Simulation summary

Compound; Symmetry; System; Method; Remark; Result; lab value
Sn2Ge3SiN8; Cm; -; HSE06@PBE; -; theoretical energy band gap 2.33 eV; -
HfTaSi (hafnium tantalum silicide); Pnma; -; MACE-MPA-0 (machine-learned potential); -; atomic volume 17.4 Å³ per atom; -
ZnSiN2; P-6m2; -; PBE+D3(BJ); -; atomic volume 11.5 Å³ per atom; -
HgCdSSe; Pmm2; -; PET-OMat-S (machine-learned potential); -; lowest ω_opt(Γ) (< 0 if imaginary) 29.38 cm⁻¹; -
Na2CoMnO4 (sodium cobalt manganese oxide); P2/c; -; PBE+U; -; magnetic moment 0.38 μ_B/atom; -
rocksalt SnS; Fm-3m; -; r²SCAN; -; atomic volume 24.5 Å³ per atom; volume 24.39 Å³/atom (diffraction)
ordered In0.5GaAl0.5O3; R3; +1.5% uniaxial strain along [0001]; GGA-PBEsol; -; atomic volume 10.1 Å³ per atom; -
ordered Sn0.2Si0.8C; R3m; -; PW91; -; conduction-band effective mass 0.40 m₀; -
SbNbF8; Cmmm; -; PBE+D3(BJ); -; "a-axis lattice constant 5.835 angstrom; unit-cell parameter b 7.813 angstrom; length of lattice vector c 6.379 angstrom; density ρ 4.187 g cm⁻³; average nearest-neighbor distance 1.954 angstrom"; -
ordered InTe0.25Se0.25S0.5; -; nanosheet, +2% uniaxial strain in its plane, at right angles to a shortest lattice vector; optB86b-vdW; -; conduction-band effective mass 0.20 m₀; -
TiNbSi4; F222; -; r²SCAN; -; atomic volume 14.3 Å³ per atom; -
InPS4; I-4; -; LDA; -; atomic volume 22.6 Å³ per atom; volume 23.87 Å³/atom (diffraction)
TiNbMo2 intermetallic; Imm2; -2.25% biaxial strain in the (001) plane; GGA-PBE; -; atomic volume 16.1 Å³ per atom; -
SiO2; P6222; +1% biaxial strain in the (10-10) plane; r²SCAN; -; conduction-band effective mass 0.52 m₀; SiO2 (amorphous): electron mass 0.5 m_e (film, tunnelling effective mass, thermally grown thin oxide, Fowler-Nordheim tunnelling)
vacancy-ordered double perovskite Rb2TeBr6; Fm-3m; -; GGA-PBE; -; "density ρ 3.784 g cm⁻³; average nearest-neighbor distance 2.998 angstrom; a-axis lattice constant 11.09 angstrom; mean distance between the tellurium site and the 6 closest atoms 2.734 angstrom"; a = 10.713 Å (X-ray diffraction)
Sr2HfNbO6 (strontium hafnium niobium oxide); Pmmm; -; r²SCAN; -; atomic volume 13.5 Å³ per atom; -
LiMg6MnO8 (lithium magnesium manganese oxide); P4/mmm; +1% biaxial strain in the (100) plane; GGA-PBEsol; -; theoretical energy band gap 0.00 eV; -
AlBP2; Pm; +1% uniaxial strain along [001]; GGA-PBE; -; atomic volume 16.3 Å³ per atom; -
TiBiFe2O6 (titanium bismuth iron oxide); R3; -; GGA-PBEsol; -; atomic volume 11.3 Å³ per atom; -
ordered PtGe0.375Si0.625; Pm; +1% biaxial strain in the (001) plane; PET-MAD-S 1.6 (machine-learned potential); -; atomic volume 15.8 Å³ per atom; -
AlTaO4; Cmmm; -; GGA-PBEsol; without LO-TO splitting; maximum zone-center phonon frequency (no LO-TO splitting) 841 cm⁻¹; -
Ta2AsP; Imm2; -; MS2; -; N(E) within ~0.2 eV of EF 0.129 states/eV per atom; -
BAl2N3; P3m1; at 3 GPa; PBE+D2; -; theoretical energy band gap 3.11 eV; -
rutile TiO2; P42/mnm; +0.5% biaxial strain in the (001) plane; GGA-PBEsol; without LO-TO splitting; maximum zone-center phonon frequency (no LO-TO splitting) 786 cm⁻¹; unstrained TiO2 (rutile, P42/mnm): highest zone-centre phonon 826 cm⁻¹ (Raman)